calcite lutetium orthoborate (space group R-3c) | DFT (PBEsol) | volume: 11.2 Å³/atom; vs observed: volume = 11.31 Å³/atom (diffraction)